Compound  Symmetry  Case  Theory  Remark  Result  experimental value
TiSi  Cmmm, orthorhombic  neutral vacant Ti site (Va$_\text{Ti}$), supercell size: 32 atoms  DFT-r2SCAN  -  density of states within about 0.4 eV of the Fermi level 0.587 states/eV per atom  -
chalcopyrite LiInSe$_{2}$  I$\bar{4}$2d, tetragonal  -  DFT-r2SCAN  -  volume 26.3 Å³ per atom  -
Hf$_{2}$Au  I4/mmm, tetragonal  vanadium substitutional on Hf, -0.75% biaxial strain in the (001) plane, 1/18 doping  DFT-PBEsol  -  density of states within about 0.4 eV of the Fermi level 0.567 states/eV per atom  -
Ti$_{2}$NbN$_{3}$  I4/mmm, tetragonal  -  DFT (LDA)  -  density of states within about 0.2 eV of the Fermi level 0.421 states/eV per atom  -
PtInAl  F$\bar{4}$3m, cubic  -  DFT-PBEsol  doubtful  density of states within about 0.4 eV of the Fermi level 0.426 states/eV per atom  -
3R-WS$_{2}$  -  two-dimensional (2D) nanosheet, 4-layer stack  HSE06@PBE  doubtful  ionization potential 5.10 eV  WS2 (R3m): ionisation energy = 5.74 eV (film, 1 layer)
Fe$_{2}$NiNO(110) slab  I4mm, tetragonal  7.9-Å-thick slab  DFT-PBE  -  calculated band gap 0.00 eV  -
Cu$_{2}$GeSe$_{3}$(010) slab  Cc, monoclinic  11.9-Å-thick slab  DFT-PBE  -  electron affinity 4.68 eV  -